DFT results

Crystal	Symmetry	Theory	Remark	Cell volume per atom [A^3/atom]	expt.
Ga₄AuAgCu₂O₈	C2/m	r2SCAN	-	11.4	-
α-Ta2C	P-3m1	HSE12s	-	13.7	volume 13.77 Å³/atom (293 K, diffraction)
Mo₄WS₅Se₅	Cm	rev-vdW-DF2	-	19.2	-
Al2BNAs2	Cm	HSE06	-	15.1	-
intermetallic VMoRu₆	Amm2	PBEsol	-	13.5	-
intermetallic Rh₂In₅	C2/m	PET-OMat-S (machine-learned potential)	-	21.1	-
rubidium holmium sulfide (RbHoS₂)	R3̄m	PBEsol	not the ground state	26.2	volume 26.87 Å³/atom (293 K, diffraction)
Hg₂Zn₂Cd₂S₃Se₃	Cm	r2SCAN	-	25.2	-
silver thallium sulfide (AgTlS₂)	C2/m	r2SCAN-L	-	21.0	-
Sb4Se4TeS	C2/m	r2SCAN+D3(BJ)	-	27.5	-
wurtzite GaP	-	vdW-DF2	-	22.7	GaP (F-43m): volume 20.24 Å³/atom (diffraction)
barium cobalt gold phosphide (BaCoAuP)	P4/nmm	PBEsol	-	20.6	-